Simulation summary

crystal & symmetry & case & measured & functional & remark & result \\
\hline
AgBa$_{2}$NRh & P4/mmm & Mn substituting for Ag, substituted fraction x = 1/6 & - & PET-OMat-S (machine-learned potential) & - & substitution energy 2.20 eV \\
PdSeY$_{2}$ & R$\bar{3}$m & - & - & vdW-DF-cx & - & near-Fermi-level density of states (DOS, window half-width ≈ 0.4 eV) 0.661 states/eV per atom \\
Ta4Co5 & I4/mmm & (100) surface, 4.0 Å film & - & MVS & doubtful & E$_{vac}$ − E$_{F}$ 3.67 eV \\
3R-CuLaO$_{2}$ & - & W substituting for La, substituted fraction x = 1/8 & - & r2SCAN meta-GGA & - & unit-cell parameter a 3.787 Å; lattice parameter c 16.79 Å; average distance from the impurity site to the 6 nearest atoms 2.186 Å; lattice volume change on a per-atom basis -3.994 % \\
Ag$_{3}$Cd$_{2}$CuSi$_{2}$Te$_{8}$ & C2 & - & - & DFT (PBEsol) & - & ΔH$_{mix}$ relative to Cu$_{2}$CdSiTe$_{4}$ (I$\bar{4}$2m) and Ag$_{2}$CdSiTe$_{4}$ (I$\bar{4}$2m) 2.367 meV/atom \\
Sc4SiSe3 & I4/mmm & neutral Si-on-Se antisite (site 2 of 2), 32-atom cell & - & HSE06 hybrid DFT & - & near-Fermi-level density of states (DOS, window half-width ≈ 0.4 eV) 0.279 states/eV per atom \\
scheelite-type LuO$_{4}$V & I4$_{1}$/a & Y substituting for Lu, substituted fraction x = 1/4 & - & r²SCAN+D3(BJ)-ATM & - & substitution energy -0.25 eV \\
C$_{2}$CuF$_{6}$O$_{6}$S$_{2}$ & P$\bar{1}$ & ultrathin sheet, 1 layer thick & - & r²SCAN+D4 & - & EA 5.91 eV \\
Pt$_{4}$Sn(001) surface & Imma & film thickness 14.7 Å & - & r²SCAN+SOC & - & near-Fermi-level density of states (DOS, window half-width ≈ 0.2 eV) 0.736 states/eV per atom \\
m-LaNbO$_{4}$ & - & Lu substituting for La, substituted fraction x = 1/4 & - & PET-OMat-S (machine-learned potential) & - & substitution energy 0.25 eV \\
BaBi$_{3}$(311) surface & Pm$\bar{3}$m & film thickness 9.1 Å & - & HSE06 hybrid DFT & - & calculated bandgap 0.00 eV \\
EuMg2H6 & P4/mmm & neutral Eu-on-Mg antisite, 36-atom cell & - & DFT (PBEsol) & - & greatest distance moved by any host atom 0.982 Å \\
O$_{4}$SnSr$_{2}$ & Cmce & Rh substituting for Sn, substituted fraction x = 1/4 & undoped O4SnSr2 (Cmce): optical gap = 4.6 eV (roughly, at an unstated temperature, by optical absorption) & DFT (PBEsol) & doubtful & calculated maximum gap around the Fermi energy 1.713 eV \\
AsNp(001) surface & Fm$\bar{3}$m & film thickness 5.7 Å & - & DFT (PBEsol) & - & average nearest-neighbor distance 2.862 Å; z$_{max}$ − z$_{min}$ of the slab's atomic positions 3.372 Å; shortest interatomic distance d$_{min}$ 2.862 Å \\
As$_{2}$Se$_{5}$Sn$_{2}$ & P$\bar{3}$m1 & Ga substituting for Sn, substituted fraction x = 1/8 & - & GAM & - & calculated maximum gap around the Fermi energy 0.218 eV; calculated HOMO-LUMO gap 0.000 eV \\
InGa3Al3P7 & R3m & neutral Ga vacancy (site 2 of 3), 42-atom cell & - & r2SCAN meta-GGA & - & largest single-site spin moment (m$_{max}$) 0.398 μB \\
Cl$_{6}$K$_{2}$LiSc & I4/m & Cs substituting for K, substituted fraction x = 1/10 & - & r²SCAN+rVV10 & - & calculated maximum gap around the Fermi energy 4.335 eV; calculated HOMO-LUMO gap 4.335 eV \\
InAlPAs & Cm & (010) surface, 4.1 Å film & - & HSE06 hybrid DFT & - & EA 3.41 eV \\
ordered AlP$_{0.375}$As$_{0.5}$Sb$_{0.125}$ & Pm & neutral Sb vacancy, 64-atom cell, μ$_{i}$ = μ$_{i}$(pure element) & - & SCAN & doubtful: it includes the strain energy of another functional's geometry & defect formation energy 2.64 eV \\
Ca2Bi2O7 & Imma & Sb substituting for Bi (site 1 of 2), 1 in 8 & - & AM05 & doubtful: it includes the strain energy of another functional's geometry & substitution energy -2.39 eV \\
Ag$_{2}$TiV$_{3}$Zr$_{6}$ & I4mm & - & - & DFT (PBEsol) & doubtful & atomic volume 18.6 A^3/atom \\
Sr5Cu2O8 & I4/mmm & Ba substituting for Sr (site 2 of 2), 1 in 15 & - & HSE06 hybrid DFT & - & calculated maximum gap around the Fermi energy 2.088 eV; calculated HOMO-LUMO gap 2.088 eV \\
CaMgS$_{2}$(001) surface & Cmcm & film thickness 8.2 Å & - & PBEsol+D3(BJ) & doubtful: it includes the strain energy of another functional's geometry & specific surface energy 0.64 J m⁻² \\
Mg4Pd3Au & R-3m & (11-20) surface, 9.0 Å film & - & HSE06 hybrid DFT & - & calculated bandgap 0.00 eV \\
AlO$_{4}$W & C2/m & - & volume = 9.78 Å³/atom (diffraction) & HSE06 hybrid DFT & - & atomic volume 9.8 A^3/atom \\
AtBaBiSr(11$\bar{2}$0) surface & R3m & film thickness 5.0 Å & - & DFT (PBEsol) & - & EA 2.57 eV \\
Bi$_{2}$Hf$_{3}$Pd$_{4}$Sb$_{2}$ & Fmm2 & - & - & M06-SX & - & calculated maximum gap around the Fermi energy 0.373 eV; calculated HOMO-LUMO gap 0.373 eV \\
Sc5Ti3N8 & R-3m & In substituting for Sc (site 1 of 3), 10% In & - & PBEsol+DMFT & - & largest local d moment surviving at long times in the paramagnet 0.069 μB; largest instantaneous d-electron local moment 1.374 μB \\
BiHf$_{2}$Ni$_{2}$Sb & C2/m & - & - & HSE06+D3(BJ) & doubtful: the average over energy may be far from the value at the Fermi level itself, and can even change the other way & near-Fermi-level density of states (DOS, window half-width ≈ 0.4 eV) 0.437 states/eV per atom \\
SrZnGa2 & Cmcm & - & - & DFT (PBEsol) & - & near-Fermi-level density of states (DOS, window half-width ≈ 0.2 eV) 0.366 states/eV per atom; Hill shear modulus 27.18 GPa; aggregate Young's modulus Y (VRH) 69.36 GPa; Voigt-Reuss-Hill Poisson ratio ν$_{VRH}$ 0.276; isotropic aggregate V$_{P}$ 3.856 km s⁻¹; polycrystalline transverse sound velocity 2.146 km s⁻¹ \\
chalcopyrite AgGaS2 & I-42d & (110) surface, 16.0 Å film & bulk AgGaS2 (I-42d): band gap = 2.73 eV (direct) & HSE06@PBE & - & calculated smallest valence-to-conduction band gap at the same k-point 2.586 eV \\
InGa2AlP4 & P3m1 & neutral Al vacancy, 32-atom cell, from the pure elements & - & DFT (PBEsol) & doubtful & defect formation energy 4.46 eV \\